formula; symmetry; case; measured; method; remark; result
Fe2SeS; P-6m2; on the lattice of Ti2SeS; -; HSE03; -; magnetic moment 1.89 μB/atom
TiTaS2Te2; -; 2D slab; -; DFT (PBEsol); -; "average nearest-neighbor distance 2.537 Å; thickness between the outermost atoms 3.787 Å; lattice parameter a 3.446 Å; unit-cell parameter b 6.048 Å; average nearest-neighbor distance at the 6-coordinate Ti site 2.639 Å"
SiC; P-6m2; -; SiC (51-layer polytype, R3m): volume 10.34 Å³/atom (diffraction); DFT (PBE); -; mean atomic volume 9.2 Å³/atom
SrCaCo4As4; C2/m; -; -; DFT (PBEsol); -; E_form -0.64 eV atom⁻¹
HfS2; P2_1/c; -; -; PET-MAD-S 1.6 (machine-learned potential); -; mean atomic volume 20.3 Å³/atom
Ni2NH; P-4m2; under 4 GPa pressure; -; DFT (PBEsol); -; ⟨vF⟩ 1.808 10⁵ m/s
ordered Ga0.375Al0.625As; P3m1; -; -; DFT (PBEsol); -; calculated band gap Eg 0.85 eV
face-centered cubic Rh; -; under 3 GPa pressure; -; DFT (PBE); -; "D(E) averaged from about 0.2 eV below to about 0.2 eV above EF 1.261 states/eV per atom; ⟨vF⟩ 6.259 10⁵ m/s"
Ge2BiSbTe5; Cm; -2.25% biaxial strain parallel to (001), zero out-of-plane strain; -; DFT (r2SCAN); -; "E_strain 10.50 meV atom⁻¹; mean biaxial stress (tension positive) -2.364 GPa"
CdZn2O3; Cm; uniaxial strain ∥ [100]: +2.25%; -; HSE06@PBE; -; calculated minimum vertical band gap 1.725 eV
SbNi2AlO6; R3; +2% biaxial strain parallel to (0001), zero out-of-plane strain; -; DFT (PBE); -; "max. atomic spin moment ms 1.486 μB; E_strain 10.45 meV atom⁻¹; mean biaxial stress (tension positive) 8.202 GPa"
LaYO3; P-3m1; -3% biaxial strain in the (0001) plane; -; PET-OMat-S (machine-learned potential); -; "E_strain 21.99 meV atom⁻¹; mean biaxial stress (tension positive) -7.840 GPa"
NbNi12Ga3; P4/mmm; -; -; DFT (PBE); -; mean atomic volume 11.7 Å³/atom
Ni8As6BiSb; Fmm2; uniaxial strain ∥ [001]: +1.5%; -; DFT (PBE); -; "lattice parameter a 7.423 Å; unit-cell parameter b 10.19 Å; unit cell dimension c 13.28 Å; crystal density 8.263 g/cm3; average nearest-neighbor distance 2.461 Å; shortest center-to-vertex distance in the Sb coordination polyhedron 2.553 Å"
A15 Mo3Ga; Pm-3n; +1% isotropic strain within the (001) plane; -; PET-MAD-S 1.6 (machine-learned potential); -; "E_strain 3.792 meV atom⁻¹; mean biaxial stress (tension positive) 4.057 GPa"
BaSc2Si2O8; P-3c1; -; -; DFT (PBE); -; E_form -3.13 eV atom⁻¹
PbCaNb2O6; P4/mmm; -; -; SevenNet-0 (machine-learned potential); -; E_form -2.34 eV atom⁻¹
InB2P3; R3; -; -; DFT (PBE); -; "lattice parameter a 6.108 Å; unit cell dimension c 18.04 Å; crystal density 3.921 g/cm3; average nearest-neighbor distance 2.080 Å; shortest center-to-vertex distance in the P coordination polyhedron 1.924 Å; first-shell P bond distance (max.) 2.441 Å"
CsAu; Pm-3m; uniaxial strain ∥ [111]: -2.25%, transverse dimensions constant; -; DFT (PBE); -; average electron effective mass 0.26 m_0
monoclinic CoGe; C2/m; -; a = 11.65, b = 3.807, c = 4.945 Å (on the paper's own axes), density 8.24 g/cm³ (Ni3Sn4 type, pycnometric); DFT (PBEsol); -; "lattice parameter a 11.53 Å; unit-cell parameter b 3.722 Å; unit cell dimension c 4.874 Å; crystal density 8.475 g/cm3; average nearest-neighbor distance 2.371 Å; interaxial angle β in the conventional cell 99.60 degrees"
Hg3SiTe; Pmmm; -; -; WC; doubtful: it includes the strain energy of another functional's geometry; E_form 0.13 eV atom⁻¹
CsCl-type LaAg; Pm-3m; -; a = 3.792 Å (1.8 K, neutron diffraction); DFT (r2SCAN); -; "crystal density 7.382 g/cm3; average nearest-neighbor distance 3.304 Å; lattice parameter a 3.815 Å; average nearest-neighbor distance at the 8-coordinate La site 3.304 Å"
SnGeO4; Cmmm; -; -; SevenNet-l3i5 (machine-learned potential); without LO-TO splitting; highest phonon wavenumber at q = 0 (without LO–TO splitting) 751 cm-1
HfZrCN; P2/m; uniaxial strain ∥ [001]: -1.5%; -; optB86b-vdW; -; mean atomic volume 12.1 Å³/atom
trigonal K2GeF6; -; uniaxial strain ∥ [0001]: -0.75%; unstrained K2GeF6 (P-3m1): highest zone-centre phonon 630 cm⁻¹ (powder, Raman); DFT (PBEsol); without LO-TO splitting; highest phonon wavenumber at q = 0 (without LO–TO splitting) 583 cm-1
KNaSe; F-43m; -; -; SCAN; -; E_form -1.20 eV atom⁻¹
InGaSSe; -; sheet, -0.5% biaxial strain in its plane; -; HSE06@PBE; -; calculated band gap Eg 2.17 eV
ZrSnTe4; P2/m; -; -; rev-vdW-DF2; doubtful; D(E) averaged from about 0.2 eV below to about 0.2 eV above EF 0.481 states/eV per atom
rutile TiO2; P42/mnm; -; volume 10.41 Å³/atom (diffraction); DFT (r2SCAN); -; mean atomic volume 10.4 Å³/atom
InAl2AsP2; Cm; -; -; DFT (PBEsol); -; E_form -0.42 eV atom⁻¹
Li3PbGaTe4; P-43m; -; -; DFT (PBEsol); -; "crystal density 4.893 g/cm3; average nearest-neighbor distance 2.762 Å; lattice parameter a 6.497 Å; average nearest-neighbor distance at the 10-coordinate Pb site 3.137 Å"
Fe3Co5; Pmm2; -; -; revTPSS; -; "D(E) averaged from about 0.2 eV below to about 0.2 eV above EF 0.769 states/eV per atom; electron spin polarization in an energy window around EF -63.75 %; max. atomic spin moment ms 2.749 μB"